Simulation summary

According to HSEsol, orthorhombic TiVO4 [Pnc2, orthorhombic] has a largest spin moment on one atom of 0.994 μB. According to PBE+D3(BJ), a (0001) slab of ilmenite-type zinc tin trioxide (4.8 Å thick) (remark: doubtful: it includes the strain energy of another functional's geometry) has a surface energy of 0.66 J/m2. At the LDA level, tetragonal SrCaRu2O6 [I-42m, tetragonal] shows a density of states within about 0.4 eV of the Fermi level of 0.692 states/eV per atom, a spin polarisation near the Fermi level of -11.59 % and a largest spin moment on one atom of 0.790 μB. According to HSE06@PBE, a (100) slab of tetragonal GaAl2PAs2 [I-4m2, tetragonal] (4.0 Å thick) has a theoretical band gap of 2.54 eV. At the LDA level, a sheet of monoclinic WMoS2Se2 [Cm, monoclinic] (1 layer thick) shows an electron affinity of 4.06 eV. At the LDA level, a (010) slab of orthorhombic ZrTiSi4 [Amm2, orthorhombic] (5.4 Å thick) (remark: doubtful: it includes the strain energy of another functional's geometry) shows a surface energy of 2.40 J/m2. According to LAK, HfSiGe [F222] has a density of states within about 0.4 eV of the Fermi level of 0.280 states/eV per atom. According to LDA, germanium substituting for antimony in orthorhombic GaAlAsSb [Pmm2, orthorhombic] (-3% biaxial strain in the (001) plane ({001} in the parent tetragonal cell), 1/8 doping) (remark: doubtful: it includes the strain energy of another functional's geometry) has a substitution energy of 0.66 eV. According to PBEsol, neutral nitrogen in an interstitial position in columbium (vs. pure elements, 32 atoms/cell) (remark: doubtful: it includes the strain energy of another functional's geometry) has a formation energy of -2.85 eV. At the mBJ level, a neutral Si-on-Sn antisite in SnSiO4 [C2221] (24-atom cell) shows a theoretical widest gap near the Fermi level of 5.697 eV and a theoretical gap between filled and empty levels of 5.697 eV. At the rVV10 level, massicot (plumbous oxide) shows a lattice constant a of 5.916 Å, a lattice constant b of 5.565 Å and a lattice constant c of 4.853 Å. Measurements on it find a = 5.489, b = 5.891, c = 4.775 Å (diffraction, on the paper's own axes). According to PBE0, monoclinic SnSi4C5 [Cm, monoclinic] has a theoretical band gap of 2.32 eV. At the PBE+D3(BJ) level, a neutral missing silver atom in alpha′-Ag3In [Pm-3m, cubic] (supercell size: 32 atoms, chemical potential limit: Ag-rich) (remark: doubtful: it includes the strain energy of another functional's geometry) shows a formation energy of 0.93 eV. According to r2SCAN, alpha-yttrium trialuminide has a lattice constant a of 6.297 Å and a lattice constant c of 4.558 Å. In experiments on it, a = 6.276, c = 4.582 Å. According to PBE, a neutral missing nitrogen atom (next to 4 Si) in rhombohedral GeSi5N8 [R-3m, rhombohedral] (calculated in a cell of 28 atoms) (remark: doubtful: the moment doesn't fit the electron count, so bands are partly filled on this k-mesh) has a net spin moment of the cell of 0.618 μB and a largest spin moment on one atom of 0.058 μB. According to PBE, C substituting for N (next to 1 Al and 5 Sc) in Sc6InAlN8 [Pmmm] (6.25% C) has a lattice constant a of 3.192 Å, a lattice constant b of 6.358 Å, a lattice constant c of 9.051 Å, a mean distance from the doped site to its 6 nearest neighbours of 2.255 Å and a change in volume per atom of 0.736 %. At the PBE+D3(BJ) level, magnesium substituting for arsenic (next to 6 Te) in monoclinic arsenic(III) telluride [C2/m, monoclinic] (on 1 of 12 sublattice sites) shows a substitution energy of -1.18 eV. At the PBEsol level, HfZr2Ti3N6 [C2/m] shows a shortest distance between two atoms of 2.048 Å. At the PBEsol level, a (11-20) slab of trigonal LuCuS2 [P3m1, trigonal] (3.8 Å thick) shows a mean distance to the nearest neighbour of 2.295 Å, a distance between the film's outermost nuclei of 2.552 Å and a shortest distance between two atoms of 2.218 Å. At the rev-vdW-DF2 level, a (100) slab of orthorhombic IrPtSi2 [Pmn21, orthorhombic] (7.1 Å thick) shows a theoretical band gap of 0.00 eV. At the HSE06@PBE level, a sheet of monoclinic germanium monophosphide [C2/m, monoclinic] (1 layer thick) shows an electron affinity of 3.61 eV. At the PBE level, a neutral missing gold atom in trigonal MgAu2SiO4 [P-3m1, trigonal] (calculated in a cell of 32 atoms) (remark: doubtful: the average over energy may be far from the value at the Fermi level itself, and can even change the other way) shows a density of states within about 0.4 eV of the Fermi level of 0.489 states/eV per atom. At the PBE level, a (10-10) slab of trigonal AgNiSn2 [P-3m1, trigonal] (3.6 Å thick) shows a surface energy of 0.73 J/m2. At the PBE level, magnesium substituting for silver in tetragonal Pt2AgZn [P4/mmm, tetragonal] (on 1 of 8 sublattice sites) shows a lattice constant a of 2.866 Å, a lattice constant c of 7.571 Å, a mean distance from the doped site to its 12 nearest neighbours of 2.872 Å and a change in volume per atom of -0.243 %.